Simulation summary

- In3 Sb2 [P-3m1], (10-10) slab, 17.0 Å thick film: HSE06 (remark: doubtful) work function 4.13 eV
- Ir1 Nb2 S6 [C2/m]: rev-vdW-DF2 energy of formation -0.94 eV per atom
- Ag3 La2 Ni1 [Pmm2]: OFR2 density of states within about 0.4 eV of the Fermi level 0.718 states/eV per atom
- Ca1 Mg1 Sr14 [P4/mmm], neutral Mg_Sr (site 3 of 5), 32-atom supercell, elemental reference states: HSE06 (remark: doubtful: it includes the strain energy of another functional's geometry) defect formation energy 0.13 eV
- HfZrTi6N8 [Fmmm]: GFN1-xTB (tight binding) bulk modulus 227 GPa
- Ti4Ga2Sn3Ge3 [Cm]: MACE-MPA-0 (machine-learned potential) energy of formation -0.31 eV per atom
- Co2 Ni1 Ti1 [P4/mmm]: r²SCAN (remark: doubtful) density of states within about 0.4 eV of the Fermi level 0.518 states/eV per atom, spin polarisation near the Fermi level -82.96 %, largest spin moment on one atom 1.338 μB
- NiFe2Se4 [C2/m]: GGA-PBEsol density of states within about 0.2 eV of the Fermi level 0.781 states/eV per atom, spin polarisation near the Fermi level 5.91 %, largest spin moment on one atom 0.706 μB
- In1 Ru2 Ta1 [Fm-3m]: r²SCAN density of states within about 0.2 eV of the Fermi level 0.130 states/eV per atom
- C4 Mo1 Ti2 V1 [R3m], W_V, on 1 of 4 sublattice sites: r²SCAN substitution energy 0.89 eV
- Mo1 Rh4 [I4/m], (1 1 0) slab, 12.8 Å thick film: r²SCAN surface energy 2.69 J/m²
- platinum(III) bromide [C2/c]: PET-OMat-S+D3(BJ) (machine-learned potential) volume 26.8 Å³ per atom [measured: PtBr3 (R-3): volume = 27.06 Å³/atom (diffraction)]
- As1 Ga1 In1 N1 [R3m]: r2SCAN+D3(BJ) volume 18.8 Å³ per atom
- CsCl-type iron monosilicide, As_Fe, on 1 of 16 sublattice sites: EV93 density of states within about 0.4 eV of the Fermi level 0.624 states/eV per atom
- S8 Ta1 V2 W1 [P-6m2]: optPBE-vdW density of states within about 0.4 eV of the Fermi level 0.394 states/eV per atom, spin polarisation near the Fermi level -24.54 %, largest spin moment on one atom 0.867 μB
- trigonal Se [P3121], Bi substituting for Se, 1 in 27: LDA (remark: doubtful) substitution energy -0.04 eV
- Ag1 In4 [I4/m], (1 0 0) slab, 10.3 Å thick film: HISS (remark: doubtful: it includes the strain energy of another functional's geometry) surface energy 0.47 J/m²
- Ca3Ni7B2 [C2/m], Fe substituting for Ni (12-fold site), 1 in 21: r²SCAN substitution energy 1.01 eV
- Hf3 In3 Rh2 [P-62m]: AM05 density of states within about 0.4 eV of the Fermi level 0.494 states/eV per atom
- ordered Ta0.5Nb0.5Mo [Cmm2], (1 0 0) slab, 9.5 Å thick film: HSE12s+SOC work function 3.60 eV
- MgNi2P2 [I4/mmm], Co substituting for Ni, 1 in 10: r²SCAN lattice constant a 3.814 Å, lattice constant c 8.976 Å, mean distance from the doped site to its 4 nearest neighbours 2.199 Å, change in volume per atom -0.346 %
- Mg1 Pb2 S1 Se2 [Imm2], (1 0 0) slab, 8.1 Å thick film: GGA-PBEsol electron affinity 3.31 eV
- C15 NbCo2 [Fd-3m], Sb substituting for Nb, 1 in 8: WC density of states within about 0.4 eV of the Fermi level 1.481 states/eV per atom
- As4 Co3 La2 Rh1 [C222], Ru_Co (5-fold site), on 1 of 9 sublattice sites: GGA-PBEsol density of states within about 0.4 eV of the Fermi level 0.636 states/eV per atom, spin polarisation near the Fermi level 3.80 %, net spin moment of the cell 2.579 μB, largest spin moment on one atom 0.779 μB
- Al3 Co1 Cu1 Ni1 [P4mm], (1 1 0) slab, 8.1 Å thick film: HSE06 (remark: doubtful) work function 4.78 eV
- Mo2 Ti2 V1, (0001)-oriented film, roughly 14 angstroms thick, using the ordered phase's crystallographic axes, outermost titanium atoms replaced by scandium: HSE06 work function 2.81 eV
- Al1 Ir1 Mg1 Rh1 [F-43m], (1 1 0) slab, 8.5 Å thick film: r2SCAN+SOC (remark: doubtful) density of states within about 0.2 eV of the Fermi level 0.517 states/eV per atom
- Pt1 Sn1 Y1 [P31m], La_Y, on 1 of 9 sublattice sites: r²SCAN substitution energy 0.21 eV
- Au2 Bi1 Cu2 Sn3 [P3m1], (11-20) slab, 6.4 Å thick film: GGA-PBEsol calculated band gap 0.00 eV
- rhombohedral bismuth triselenide [R-3m], Cl_Se (6-fold site), on 1 of 21 sublattice sites: r2SCAN+D3(BJ)-ATM substitution energy -0.23 eV
- Ni1 Y1 Zn3 [P2_1/m], (0 1 0) slab, 6.0 Å thick film: HSE06 work function 3.60 eV
- Cd3 Se4 Sn1 [I-42m], (1 0 0) slab, 6.2 Å thick film: r2SCAN+D3(BJ) ionization potential 5.96 eV